{"compound": "CuPt-ordered InGaP2", "space_group": "R3m", "system": "+1.5% biaxial strain in the (0001) plane", "method": "GGA-PBEsol", "lowest optical phonon frequency at Γ (imaginary shown as negative) [1/cm]": 62.85}
{"compound": "InBN2", "space_group": "P-4m2, #115", "method": "GGA-PBE", "elastic Debye temperature θ_D [K]": 638.9}
{"compound": "K3AgCr2O8", "space_group": "P-3m1, #164", "system": "lattice fixed to that of K3NaCr2O8", "method": "GGA-PBEsol", "average nearest-neighbor distance [Å]": 1.918, "average nearest-neighbor distance at the 6-coordinate Ag site [Å]": 2.343}
{"compound": "half-Heusler LuPtBi", "method": "MACE-MPA-0 (machine-learned potential)", "volume [Å^3/atom]": 24.4}
{"compound": "CoNb3S6", "space_group": "P6322, #182", "system": "+1.5% (0001) biaxial strain", "method": "GFN1-xTB (tight binding)", "volume [Å^3/atom]": 15.5}
{"compound": "zinc-blende Si0.5Ge0.5", "system": "under uniaxial strain of +2% in the [111] direction", "method": "GW (G₀W₀@PBE)", "calculated band-gap energy [eV]": 0.95, "lab value": "Si0.5Ge0.5 (alloy, amorphous): optical gap = 1.43 eV (film, hydrogenated a-Si,Ge:H, about 50 at.% Ge, magnetron sputtered, Tauc plot)"}
{"compound": "RuMo", "space_group": "P-6m2, #187", "method": "PET-OMat-S (machine-learned potential)", "volume [Å^3/atom]": 14.7}
{"compound": "TiGe", "space_group": "F-43m, #216", "method": "DFT-LDA", "calculated band-gap energy [eV]": 0.15}
{"compound": "Ni4FePt3", "space_group": "I4/mmm, #139", "method": "GGA-PBE", "remark": "doubtful", "degree of spin polarisation around E_F [%]": -57.43}
{"compound": "LiGeNO", "space_group": "Pca21, #29", "method": "MACE-MPA-0 (machine-learned potential)", "K_0 [GPa]": 83}
{"compound": "MoSSe", "system": "two-dimensional crystal, -2% in-plane biaxial strain", "method": "Stillinger-Weber (force field)", "lowest optical phonon frequency at Γ (imaginary shown as negative) [1/cm]": 134.8}
{"compound": "Pt2NiCu", "space_group": "P-6m2, #187", "method": "SevenNet-0 (machine-learned potential)", "remark": "without LO-TO splitting", "maximum zone-center phonon frequency (no LO-TO splitting) [1/cm]": 234}
{"compound": "Zn2SiO4", "space_group": "I-42d", "method": "GGA-PBEsol", "static dielectric constant": 9.4, "lab value": "Zn2SiO4 (willemite): static permittivity = 6.6 (ceramic, millimeter-wave frequency)"}
{"compound": "LaAsO4", "space_group": "I41/amd", "system": "at 16 GPa", "method": "GW (G₀W₀@PBE)", "calculated min. direct gap [eV]": 7.120}
{"compound": "PdNiSi2", "space_group": "Pmn21, #31", "system": "+2.4% [010] uniaxial strain, lateral dimensions fixed", "method": "GGA-PBE", "average DOS within approximately ±0.2 eV of the Fermi level [states/eV per atom]": 0.263}
{"compound": "Sr2In3As3", "space_group": "P4mm, #99", "method": "PET-OMat-S (machine-learned potential)", "lowest optical phonon frequency at Γ (imaginary shown as negative) [1/cm]": 43.43}
{"compound": "delta′-dititanium nitride", "system": "-3% (001) biaxial strain", "method": "GGA-PBE", "strain component in the direction normal to (001) [%]": 1.751}
{"compound": "LaAgNi", "space_group": "P-6m2, #187", "method": "PET-OMat-S (machine-learned potential)", "lowest optical phonon frequency at Γ (imaginary shown as negative) [1/cm]": 61.06}
{"compound": "ordered W0.25Mo0.75S2", "space_group": "P-6m2, #187", "method": "DFT-LDA", "lowest optical phonon frequency at Γ (imaginary shown as negative) [1/cm]": 23.57}
{"compound": "Cd3HgZnSe5", "space_group": "Cm, #8", "method": "MACE-MPA-0 (machine-learned potential)", "remark": "without LO-TO splitting", "maximum zone-center phonon frequency (no LO-TO splitting) [1/cm]": 194}
{"compound": "HfNb3Si4", "space_group": "Pm", "method": "PET-OMat-S (machine-learned potential)", "lowest optical phonon frequency at Γ (imaginary shown as negative) [1/cm]": 132.6}
{"compound": "Y2LuScO6", "space_group": "P3m1, #156", "system": "+1.5% (0001) biaxial strain", "method": "GGA-PBE", "energy relative to the unstrained structure [meV/atom]": 4.735, "mean in-plane stress σ_∥ (positive = tensile) [GPa]": 4.016}
{"compound": "Pd2Ni2GeSi3", "space_group": "Pm, #6", "method": "PET-OMat-S (machine-learned potential)", "enthalpy of formation [eV per atom]": -0.44}
{"compound": "PbSnSeTe", "space_group": "R3m, #160", "system": "-2.4% (0001) biaxial strain", "method": "TPSS", "calculated band-gap energy [eV]": 0.00}
{"compound": "PbSiCSn", "space_group": "Cm", "method": "GGA-PBEsol", "average DOS within approximately ±0.4 eV of the Fermi level [states/eV per atom]": 0.336}
{"compound": "LiCuCl2", "space_group": "R-3m, #166", "method": "PBE+D3(BJ)", "remark": "doubtful: it includes the strain energy of another functional's geometry", "enthalpy of formation [eV per atom]": -1.11}
{"compound": "hcp nickel", "space_group": "P63/mmc, #194", "system": "at p = 4.5 GPa", "method": "DFT-LDA", "average DOS within approximately ±0.2 eV of the Fermi level [states/eV per atom]": 1.965, "⟨v_F⟩ [10⁵ m/s]": 2.006, "degree of spin polarisation around E_F [%]": -82.37, "maximum atom-resolved spin moment [μB]": 0.596, "lab value": "Ni (Fm-3m) at ambient pressure: ordered moment = 0.6 μB (for Ni, reduced to saturation at 0 K)"}
{"compound": "ordered AlSe0.5S0.5", "space_group": "R3m, #160", "method": "PBE+D3(BJ)", "volume [Å^3/atom]": 22.9}
{"compound": "LiBiHfZrO6", "space_group": "I-4, #82", "method": "HSE06@PBE", "calculated min. direct gap [eV]": 3.496}
{"compound": "Pb2SnS2Se", "space_group": "Imm2, #44", "system": "(001) biaxial strain, ε_∥ = +3%, ε_⊥ = 0", "method": "DFT-LDA", "energy relative to the unstrained structure [meV/atom]": 19.27, "mean in-plane stress σ_∥ (positive = tensile) [GPa]": 3.811}
{"compound": "Mn2OSe", "space_group": "R-3m", "method": "r²SCAN", "average DOS within approximately ±0.2 eV of the Fermi level [states/eV per atom]": 0.445, "⟨v_F⟩ [10⁵ m/s]": 3.793, "degree of spin polarisation around E_F [%]": -0.51, "maximum atom-resolved spin moment [μB]": 4.295}
{"compound": "ordered Cd0.5Zn0.5Te", "space_group": "P3m1, #156", "system": "under uniaxial strain of -1% in the [11-20] direction", "method": "r²SCAN", "calculated band-gap energy [eV]": 1.10}